First-principles data

At the an estimate of Ce³⁺'s light (r2SCAN+U ΔSCF and a learned potential's force constants, scaled to measurement) level, E-type gadolinium pyrosilicate (Pnma) shows a predicted energy of the 5d–4f luminescence of Ce³⁺ of 3.41 eV. According to an estimate of Ce³⁺'s light (r2SCAN+U ΔSCF and a learned potential's force constants, scaled to measurement), BaZn(CO3)F2 (P63/m) has a predicted energy of the 5d–4f luminescence of Ce³⁺ of 4.42 eV. According to an estimate of Ce³⁺'s light (r2SCAN+U ΔSCF and a learned potential's force constants, scaled to measurement), monoclinic KSr₂Si₄O₁₀F (P2₁/c) has a predicted energy of the 5d–4f luminescence of Ce³⁺ of 3.62 eV. According to an estimate of Ce³⁺'s light (PBEsol ΔSCF and a learned potential's force constants, scaled to measurement), orthorhombic La₂P₄O₁₃ (lanthanum tetraphosphate) (C222₁) has a predicted energy of the 5d–4f luminescence of Ce³⁺ of 4.06 eV.